DFT results

Within DFT (PBEsol), the Ti-Ta-Co-Al compound TiTaCoAl5 in P4/mmm (remark: not the ground state) is found to have a formation energy of -0.2 eV per atom.
Within CHGNet 0.3.0 (machine-learned potential), wolframite-type ScNbO4 in P2/c is found to have a V/N of 12 A^3/atom.
tantalum titanium nitride (Ta2TiN3) in Cm was studied in hybrid DFT (HSE06), where its N(E) within ~0.2 eV of EF equals 0.466 states/eV per atom.
strontium calcium arsenide (SrCa2As2) in P-3m1 (-2.4% (0001) biaxial strain) was studied in mBEEF, where its V/N equals 30 A^3/atom.
Ag2SnGeAs2 in P1 was studied in MACE-MPA-0 (machine-learned potential), where its formation energy equals 0.1 eV per atom.
Within DFT (r2SCAN), ordered Rb0.5Cs0.5TlBr0.5Cl1.5 in Pm is found to have a Cs-site bond length averaged over the 6 nearest neighbours of 3.449 Å.
Ba4RhAsBr2 in P2/m was studied in DFT (PBEsol) (remark: doubtful), where its mh* (harmonic average over directions) equals 1.077 m_0.
K2AuH5 in I4mm was studied in PBEsol+D3, where its mh* (harmonic average over directions) equals 2.119 m_0, its G_Hill equals 8.10 GPa, its Young's modulus (Voigt–Reuss–Hill average) equals 20.87 GPa, its elastic constant C11 equals 25.29 GPa and its elastic constant C12 equals 12.13 GPa.
Within DFT (r2SCAN), lithium strontium arsenide (LiSrAs) in P4/nmm is found to have a calculated density of 4.019 g/cc, an average nearest-neighbor distance of 2.864 Å, a lattice parameter a of 4.475 Å, a length of lattice vector c of 6.993 Å and an As-site bond length averaged over the 4 nearest neighbours of 2.710 Å.
Within WC+SOC, the Sr-Mg-Lu compound SrMg2Lu in P4/mmm is found to have a N(E) within ~0.2 eV of EF of 1.077 states/eV per atom.
Within RPA@r2SCAN, V4AlSnC2 in P-6m2 is found to have a formation energy of -0.4 eV per atom.
Within DFT (PBEsol), TiWCN in Amm2 is found to have a longitudinal acoustic velocity (polycrystalline average) of 7.497 km/s, a transverse sound velocity vt of the polycrystalline aggregate of 4.423 km/s and a θD from elastic constants of 677.5 K.
Within vdW-DF-cx, ZrIrCoAl in F-43m (-1.2% biaxial strain in the (001) plane) is found to have a V/N of 15 A^3/atom.
Within HSE06+BSE, MgBeZn2O4 in P3m1 is found to have a binding energy Eb of the lowest-energy direct exciton of 0.475 eV, a lowest bright exciton energy of 3.127 eV and a RI at 589 nm (incl. excitons) of 1.907.
Within DFT (r2SCAN), Ti2NbSi2 in P4/mbm (-3% uniaxial strain along [110]) is found to have a N(E) within ~0.2 eV of EF of 0.445 states/eV per atom, a strain energy per atom of 12.85 meV/atom and a stress along the uniaxial loading direction (positive for tension) of -8.897 GPa.
barium calcium molybdenum oxide (Ba2CaMoO6) in C2/m was studied in SevenNet-0+D3(BJ) (machine-learned potential) (remark: without LO-TO splitting), where its top zone-centre optical mode equals 780 cm-1. Measurements on Ba2CaMoO6 (Fm-3m) find a highest zone-centre phonon of 802 cm⁻¹ (powder, Raman).
Within hybrid DFT (HSE06), LuInSe2 in R3m (-0.5% biaxial strain in the (0001) plane) is found to have a strain component in the direction normal to (0001) of 0.279 %.
the Zr-Fe-Zn compound Zr3FeZn2 in P4/mmm was studied in DFT (LDA) (remark: doubtful: it includes the strain energy of another functional's geometry), where its formation energy equals -0.3 eV per atom.
Ba8SbP3 in Amm2 was studied in DFT (PBEsol), where its maximum zone-centre phonon frequency ω_max of the modelled cell equals 201.7 cm-1.
the W-Mo compound WMo8 in I4/mmm was studied in DFT (r2SCAN), where its V/N equals 16 A^3/atom.
Within DFT (PBEsol), In2SSe2 in Cc is found to have a V/N of 28 A^3/atom.
Within DFT (r2SCAN), 3R-InCuO2 is found to have a maximum zone-centre phonon frequency ω_max of the modelled cell of 671.4 cm-1.
In2B3N5 in I-4m2 (at p = 2 GPa) was studied in PET-OMat-S (machine-learned potential), where its V/N equals 9 A^3/atom.
Within PBEsol+SOC, vanadium iron cobalt germanide (VFeCoGe) in F-43m (in the VFeCoSi lattice) is found to have a net magnetic moment μ of 0.5 Bohr magnetons per atom. In experiments on unstrained VFeCoGe (alloy, Im-3m), the saturation moment per atom is 0.4481 μB (100 K, magnetization isotherm to 3 T).
B2 NiMn (uniaxial strain ∥ [110]: -0.8%) was studied in DFT (PBEsol) (remark: without LO-TO splitting), where its top zone-centre optical mode equals 262 cm-1.
Within DFT (r2SCAN), ordered Mg0.5Zn0.5S0.5Se0.5 in R3m (-1.5% (10-10) biaxial strain) is found to have a static dielectric constant of 8.
Within MN15-L, potassium lithium tin sulfide (KLiSnS2) in C2/m is found to have a mh* (harmonic average over directions) of 1.817 m_0.
zirconium tantalum silicide (ZrTaSi) in I4/mmm (shear strain of +4.5% between the [001] and [100] directions) was studied in r2SCAN+D3(BJ), where its calculated band gap equals 0.0 eV.
Within hybrid DFT (HSE06), ordered AgGaS1.5Te0.5 in C2 (+3% (001) biaxial strain) is found to have a lattice parameter a of 12.55 Å, a cell length b of 6.011 Å, a length of lattice vector c of 5.880 Å, a calculated density of 4.906 g/cc, an average nearest-neighbor distance of 2.426 Å and a minimum first-shell coordination distance d_min of Te of 2.598 Å.
Within hybrid DFT (HSE06), MgZnSn2As4 in I-4 (-1% biaxial strain in the (100) plane) is found to have a calculated band gap of 1.0 eV.
the Pd-Cu-Al compound Pd4CuAl3 in P4/mmm was studied in PET-MAD-S 1.6 (machine-learned potential), where its formation energy equals -0.8 eV per atom.
Within PBEsol+SOC, cubic ReO3 (uniaxial strain ∥ [111]: +1%) is found to have a N(E) within ~0.2 eV of EF of 0.219 states/eV per atom and an avg. Fermi velocity vF of 8.403 10⁵ m/s.